First-principles data

crystal  space group  case  lab value  functional  remark  average volume per atom [Å3/atom]
orthorhombic Ga  No. 63  under 3 GPa pressure  Ga (Cmcm) at ambient pressure: volume = 18.68 Å³/atom (257 K, diffraction)  DFT (PBEsol)  -  17.3
YFe2GeSi  I4mm  -0.75% biaxial strain in the (001) plane  -  HSE06 hybrid DFT  doubtful: the run may have ended in a false, metastable or unconverged electronic or spin state  15.5